DFT results

PBE predicts that Pb₄HgSnTe₆ (P3̄m1) has a cell parameter a of 4.572 Å, a cell parameter along the c axis of 22.32 Å, a density of 7.865 g/cm^3 and an avg. NN distance rNN of 3.205 Å.
PBE predicts that V2FeB2 (Pmc21) has a cell parameter a of 3.058 Å, a b-axis length of 5.541 Å and a cell parameter along the c axis of 5.561 Å.
PBE predicts that CrB-type NdGa (biaxially strained by -1% in the (010) plane) has a cell parameter a of 4.497 Å, a b-axis length of 11.41 Å, a cell parameter along the c axis of 4.147 Å, a density of 6.677 g/cm^3, an avg. NN distance rNN of 2.892 Å and a minimum first-shell coordination distance d_min of Ga of 2.620 Å. As measured, NdGa (Cmcm) has a = 4.435, b = 11.23, c = 4.182 Å (diffraction, on the paper's own axes).
PBE+D3(BJ) gives ordered W₀.₇₅Mo₀.₂₅Te₂ (Pm) (biaxially strained by +1% in the (001) plane) a cell parameter a of 6.340 Å, a b-axis length of 3.523 Å, a cell parameter along the c axis of 13.34 Å, a density of 9.299 g/cm^3, an avg. NN distance rNN of 2.746 Å and a minimum first-shell coordination distance d_min of W of 2.712 Å.